formula	space group	case	method	remark	result	expt.
In2Al3P4Sb	Imm2	on the lattice of In2Al3As4Sb	PET-OMat-S (machine-learned potential)	-	B0 40 GPa	-
CuAu2Pd5	I4/mmm	-	SevenNet-0 (machine-learned potential)	-	average volume per atom 16 A^3/atom	-
SnCdCl6	R-3	-	PET-OMat-S (machine-learned potential)	without LO-TO splitting	highest optical phonon frequency at Γ 286 cm⁻¹	-
Ti5Cr3C2N2	C2	-	DFT (r2SCAN)	doubtful	formation energy -0.8 eV atom⁻¹	-
AlNi2V	P4/mmm	-1% biaxial strain in the (001) plane	DFT (r2SCAN)	-	out-of-plane strain normal to (001) 1.493 %	-
Ni2FeCo3	P3m1	-	MACE-MPA-0 (machine-learned potential)	-	Hill-averaged shear modulus GH 66.98 GPa; isotropic Young's modulus in the Voigt–Reuss–Hill (VRH) scheme 177.8 GPa; elastic tensor component C11 306.5 GPa; elastic tensor component C12 120.1 GPa; elastic tensor component C13 89.03 GPa; elastic tensor component C33 334.7 GPa	-
WIrO4	I4_1md	+1.6% uniaxial strain along [100]	M11-L	-	average DOS within approximately ±0.4 eV of the Fermi level 0.564 states/eV per atom	-
ScCs2I5	P4/mmm	+1.5% uniaxial strain along [001]	DFT (r2SCAN)	-	strain energy 0.961 meV atom⁻¹; stress along the uniaxial loading direction (positive for tension) 0.423 GPa	-
C8H8OS2	P-1	+1% biaxial strain in the (001) plane	MACE-MPA-0+D3(BJ) (machine-learned potential)	doubtful: it relaxed to a cell whose proportions differ from the given one's by over 8%	strain energy 0.154 meV atom⁻¹; mean biaxial stress (tension positive) 0.236 GPa	-
ZnLi3Co8Ge4	I4/mmm	-	DFT (PBEsol)	-	average volume per atom 11 A^3/atom	-
Ag2LiPS4	I-42m	-	DFT (PBEsol)	-	average volume per atom 21 A^3/atom	-
WV4C4N	R-3m	-	DFT (LDA)	-	formation energy -0.7 eV atom⁻¹	-
CoSr2O2ClI	I4mm	-	DFT (r2SCAN)	-	average DOS within approximately ±0.2 eV of the Fermi level 0.085 states/eV per atom; spin polarization ratio near the Fermi energy -30.72 %; maximum spin magnetic moment on a single atom 2.503 Bohr magnetons	-
ordered CdS0.5Se0.5	Pmmn	-	DFT (r2SCAN)	-	average volume per atom 22 A^3/atom	-
Sn2MgSe3	C2/c	-	hybrid DFT (HSE06)	-	formation energy -0.7 eV atom⁻¹	-
Ti3C2Si MAX phase	-	+1% biaxial strain in the (10-10) plane	DFT (r2SCAN)	-	average DOS within approximately ±0.4 eV of the Fermi level 0.307 states/eV per atom; strain energy 3.208 meV atom⁻¹; mean biaxial stress (tension positive) 4.186 GPa	-
AgH4C2N3Se2	P2_1/c	on the lattice of AgH4C2N3S2	rVV10	-	mean nearest-neighbour (NN) spacing 1.345 Å; mean first-shell distance at the Se site 1.866 Å	-
Pd3Cr	I4/mmm	at 5 GPa	PBEsol+DMFT	-	max. long-lived d moment (PM state) 4.170 Bohr magnetons; largest instantaneous d-electron local moment 4.285 Bohr magnetons	-
Hg2TlCsSb2	P-3m1	-	DFT (r2SCAN)	-	B0 26 GPa	-
fluorite-type americium(IV) oxide	-	+0.75% biaxial strain in the (001) plane	DFT (PBEsol)	-	maximum spin magnetic moment on a single atom 4.757 Bohr magnetons; strain energy 1.775 meV atom⁻¹; mean biaxial stress (tension positive) 2.904 GPa	-
Au6PdMg	I4/mmm	-2.4% biaxial strain in the (001) plane, other dimensions held	DFT (r2SCAN)	-	spectral reflectance at 589 nm 63.84 %; real refractive index (589 nm) 1.626; extinction coefficient κ (λ = 589 nm) 3.330; real refractive index (193 nm) 1.435; extinction coefficient κ (λ = 193 nm) 1.525	-
Ag3Au2	R-3m	-	DFT (r2SCAN)	-	lattice parameter a 2.892 Å; unit cell dimension c 35.97 Å; ρ_calc 13.72 g/cm^3; mean nearest-neighbour (NN) spacing 2.891 Å	-
CTe2	Pbcn	-	HSE06+D3	-	computed lowest direct bandgap 1.607 eV; directionally averaged hole effective mass (harmonic mean) 0.494 m_0	-
MgSn3O4	P4mm	at 1 GPa	DFT (LDA)	-	computed lowest direct bandgap 1.700 eV	-
h-Al2Ti	-	at 1.5 GPa	CHGNet 0.3.0 (machine-learned potential)	-	average volume per atom 16 A^3/atom	Al2Ti (Cmmm) at ambient pressure: volume = 16.09 Å³/atom (diffraction)
Zn4NbTi	F-43m	-4.5% biaxial strain in the (001) plane	DFT (PBEsol)	-	average DOS within approximately ±0.2 eV of the Fermi level 0.971 states/eV per atom; strain energy 56.49 meV atom⁻¹; mean biaxial stress (tension positive) -14.68 GPa	-
LuMg5	P4/mmm	-	HSEsol	-	average DOS within approximately ±0.2 eV of the Fermi level 0.338 states/eV per atom	-
SnLa3Mg2	Cmmm	-1.2% uniaxial strain along [010]	BEEF-vdW	-	average DOS within approximately ±0.2 eV of the Fermi level 1.032 states/eV per atom; strain energy 0.526 meV atom⁻¹; stress along the uniaxial loading direction (positive for tension) -0.423 GPa	-
Ti9O17	P-1	-	DFT (PBEsol)	-	average DOS within approximately ±0.4 eV of the Fermi level 0.492 states/eV per atom	-
Zn2Hg2CdS5	R3m	-	PET-OMAD-S (machine-learned potential)	-	formation energy -0.5 eV atom⁻¹	-
Al3BNP3	Cm	-2% biaxial strain in the (010) plane	revM06	-	photon energy at which the absorption coefficient reaches 10 μm⁻¹ 4.244 eV; spectral reflectance at 589 nm 21.38 %; real refractive index (589 nm) 2.720; extinction coefficient κ (λ = 589 nm) 0.000; real refractive index (193 nm) 3.801; extinction coefficient κ (λ = 193 nm) 1.772	-
AlRu2MoN4	P3m1	-	DFT (r2SCAN)	-	ρ_calc 7.633 g/cm^3; mean nearest-neighbour (NN) spacing 1.992 Å; lattice parameter a 2.955 Å; unit cell dimension c 10.96 Å; Al-site bond length averaged over the 6 nearest neighbours 2.139 Å	-